Calculated properties

Co4NiSi10 (space group C2/m) | optB88-vdW | DOS within ~0.4 eV of EF: 0.302 states/eV per atom
HgZnS2 (space group P3m1) | DFT (r2SCAN) | volume: 23 Å^3/atom
TaNb3N4 (space group P3m1), at 6 GPa | DFT (r2SCAN) | DOS within ~0.2 eV of EF: 0.490 states/eV per atom
Sc2In2Al3N7 (space group R3m), biaxially strained by -1% in the (0001) plane | DFT-PBEsol | directionally averaged hole effective mass (harmonic mean): 0.629 m₀ | strain energy: 3.570 meV/atom | average of the two in-plane principal stresses (tension taken as positive): -5.379 GPa
Ta2Mo2Ge3Si5 (space group Amm2) | revTPSS | DOS within ~0.4 eV of EF: 0.281 states/eV per atom
Ti2NbMoAl12 (space group Pmmm), biaxially strained by -1.5% in the (100) plane | DFT-PBEsol | volume: 15 Å^3/atom
perovskite MgGeO3 (space group Pnma) | DFT-PBEsol | maximum distance from Mg to its first-shell neighbors: 2.101 Å
MnCu3 (space group Cmmm) | PET-OMat-S (machine-learned potential) (remark: not the ground state) | volume: 12 Å^3/atom
PbGeF8 (space group C2/m) | PBE+D3(BJ) (remark: doubtful) | volume: 14 Å^3/atom
MgCuZn2 (space group Fm-3m) | DFT-PBE | DOS within ~0.2 eV of EF: 0.231 states/eV per atom | average Fermi velocity: 12.35 10⁵ m/s
Cu2SnMoSe6 (space group R3) | DFT (r2SCAN) | DOS within ~0.2 eV of EF: 0.400 states/eV per atom
NiSi2 (space group Fm-3m) | DFT-PBEsol | volume: 13 Å^3/atom; vs measured: volume 13.17 Å³/atom (diffraction)
WTi4C5 (space group R-3m) | LAK | volume: 10 Å^3/atom
ordered In0.5Al0.5N (space group P3m1), biaxially strained by +2% in the (0001) plane | PET-OMat-S (machine-learned potential) | volume: 14 Å^3/atom
ordered Ge0.25Si0.75 (space group Pm), biaxially strained by -3% in the (001) plane | DFT-PBE | volume: 20 Å^3/atom
CdZn5S6 (space group P3m1) | DFT (LDA) | theoretical smallest valence-to-conduction band gap at the same k-point: 1.377 eV
Ti3Nb3Al2C4 (space group P-3m1), biaxially strained by +1% in the (0001) plane | MACE-MPA-0 (machine-learned potential) | strain energy: 3.421 meV/atom | average of the two in-plane principal stresses (tension taken as positive): 4.094 GPa
gold monochloride (AuCl) (space group P42/ncm) | r²SCAN+D3(BJ) | bulk modulus B: 20 GPa
Mg2CdZnSe4 (space group Pm), uniaxial [100] strain of -2% | DFT-PBE | volume: 27 Å^3/atom
dolomite-type SrB2SnO6, biaxially strained by +2% in the (0001) plane | HSE06@PBE | theoretical smallest valence-to-conduction band gap at the same k-point: 5.685 eV
2H-gallium antimonide | PET-OMat-S (machine-learned potential) | elastic stiffness coefficient c44: 23.81 GPa | isotropic Poisson ratio (VRH): 0.240 | empirically predicted hardness HV: 4.133 GPa | isotropic aggregate VP: 3.888 km/s | vt (polycrystal): 2.274 km/s | Debye characteristic temperature from elastic data: 241.5 K; vs measured: GaSb (F-43m): microindentation hardness 4.48 GPa, longitudinal speed of sound 4.26 km/s (298 K), transverse speed of sound 2.52 km/s, Debye temperature 266 K (referred to 0 K); GaSb (zincblende, F-43m): Poisson's ratio 0.31
MnBiFe2O6 (space group R3), under an applied pressure of 3 GPa | DFT-PBE | cell length a: 5.263 Å | unit cell dimension c: 14.09 Å | density: 6.949 g/cm³ | mean nearest-neighbour (NN) spacing: 1.994 Å | Mn-site bond length averaged over the 6 nearest neighbours: 1.974 Å
Rb5CuSe3 (space group P-62m), +3% biaxial strain in (11-20), no Poisson relaxation | DFT-PBE | strain energy: 5.269 meV/atom | average of the two in-plane principal stresses (tension taken as positive): 0.646 GPa
Lu3Pt2CoBi3 (space group Imm2) | DFT-PBEsol | DOS within ~0.2 eV of EF: 0.517 states/eV per atom